Calculated properties

* PPdRu [No. 216]: PBEsol electronic density of states near the Fermi level (within about 0.2 eV) 0.389 states/eV per atom, mean Fermi velocity ⟨vF⟩ 7.259 10⁵ m/s, Voigt–Reuss–Hill shear modulus 92.03 GPa, modulus of elasticity (Hill average) 244.4 GPa, second-order elastic constant C11 466.2 GPa, second-order elastic constant C12 122.2 GPa
* GaInPSb [No. 17]: r2SCAN0 computed band gap 1.16 eV
* α-diarsenic triselenide, uniaxial [001] strain of -3%: r2SCAN+D3(BJ) (remark: without LO-TO splitting) highest-frequency Γ mode without LO–TO splitting 286 cm^-1
* Heusler Co2MnGa [Fm-3m], +4.5% uniaxial strain along [111]: r2SCAN a-axis lattice constant 5.736 Å, theoretical density 8.551 g cm⁻³, average nearest-neighbour interatomic distance 2.454 Å, minimum first-shell coordination distance d_min of Ga 2.454 Å, distance from gallium to the furthest atom in its first coordination sphere 2.572 Å, average Poisson strain -0.722 % [expt.: unstrained Co2MnGa (L21, Fm-3m): a = 5.77 Å (298 K)]
* MoNV [No. 129]: HSE06 (remark: doubtful: it includes the strain energy of another functional's geometry) E_f -0.67 eV/atom
* Be2Cd2HgSe5 [No. 160]: r2SCAN volume per atom 24.1 Å3/atom
* Ga2SSeTe [No. 9]: HSE06 lowest zone-center optical phonon frequency (negative if imaginary) 46.67 cm^-1
* C2NbV [No. 25]: PBEsol electronic density of states near the Fermi level (within about 0.2 eV) 0.971 states/eV per atom, mean Fermi velocity ⟨vF⟩ 2.612 10⁵ m/s, Voigt–Reuss–Hill shear modulus 78.63 GPa, modulus of elasticity (Hill average) 216.1 GPa, Poisson's ratio (Hill) 0.374, aggregate compressional wave velocity VP 7.567 km s⁻¹
* GeNb2SiV2 [No. 99]: PBEsol (remark: without LO-TO splitting) highest-frequency Γ mode without LO–TO splitting 408 cm^-1
* Bi4S3Te3 [No. 31], +2.25% shear deformation between [010] and [100]: HSE06+D3(BJ) computed band gap 1.19 eV [expt.: unstrained Bi2Te1.5S1.5 (alloy, R-3m): band gap 0.2 eV (ARPES at 10-80 K)]
* As9Ba4P3 [No. 1]: PET-MAD-S 1.6 (machine-learned potential) E_f -0.76 eV/atom
* AgCu3Pt2 [No. 156]: PET-OMat-S (machine-learned potential) E_f -0.07 eV/atom